Simulation summary

According to r2SCAN, LaFeIrSi2 (space group I-4m2) has a total magnetic moment per atom of 0.00 Bohr magnetons per atom. At the r2SCAN level, a (100)-oriented LiRu2O6 surface (space group No. 136) shows a work function of 6.89 eV. According to the study of a defect (r²SCAN+rVV10, against HSE06's band edges), a substitutional phosphorus impurity at the sulfur site in Ag2CdSiSe3S (space group No. 8) has a defect formation energy E_f (E_F at midgap, most favorable chemical potentials) of 0.71 eV. At the r2SCAN level, CaMn2Bi2 (space group No. 164) shows a bulk modulus B_0 of 42 GPa. Measurements on it find a bulk modulus of 38.6 GPa (trigonal La2O3-type, single crystal, 296 K, single-crystal XRD compression curve). At the r2SCAN level, In15SnO24 (space group No. 148) shows a ΔE_f of -1.84 eV atom⁻¹. According to r2SCAN, CoIn8(PF6)7F6 (space group No. 2) has a bulk modulus B_0 of 16 GPa. At the RPBE level, a (001)-oriented ZrVSi surface (space group No. 129) shows a hydrogen adsorption energy calculated with the RPBE functional of -0.55 eV, a sulfur adsorption energy calculated with the RPBE functional of -2.69 eV and a hydrogen adsorption energy minus sulfur adsorption energy calculated with the RPBE functional of 2.14 eV. According to r²SCAN, against HSE06's band edges, a substitutional copper impurity at the magnesium site in Mg8ZnN6 (space group No. 193) has a defect donor level below the conduction band edge of 1.51 eV, a defect acceptor level above the valence band edge of 1.96 eV and a trap depth of the deepest defect level, relative to the nearest band edge of 0.67 eV. At the r2SCAN level, Co3CuAl4 (space group No. 123) shows a ΔE_f of -0.47 eV atom⁻¹. According to r2SCAN, MgHfIr2 (space group No. 225) has a calculated electronic band gap of 0.00 eV. According to r²SCAN+rVV10, a neutral selenium-site vacancy in PtGeSe (space group No. 29) has a change in net magnetic moment per vacancy of 0.00 μ_B. According to r²SCAN+rVV10, TlHf4S8 (space group No. 166) has a mass density of 5.66 g/cc, an E_compound − E_competing phases of 16 meV/atom, a cohesive energy (E_coh) of 5.80 eV atom⁻¹ and a density of states at the Fermi level of 0.32 per eV per atom. According to r2SCAN, Hf36C30F (space group No. 12) (nonmagnetic calculation) has a ΔE_f of -1.09 eV atom⁻¹. According to r2SCAN, Cu32O (space group No. 221) (nonmagnetic calculation) has a V/N of 11.4 Å³ per atom. At the r2SCAN level, Ba2Ag2Sn (space group No. 15) shows a *H2O adsorption energy ΔE from r2SCAN of -0.74 eV, a *NH3 adsorption energy ΔE from r2SCAN of -0.63 eV and an adsorption energy of H2O relative to that of NH3 at the r²SCAN level of -0.11 eV. At the revTPSS level, Ho3Co4Ga4 (space group No. 71) (remark: 4f moments left out) shows a total magnetic moment per atom of 0.00 Bohr magnetons per atom.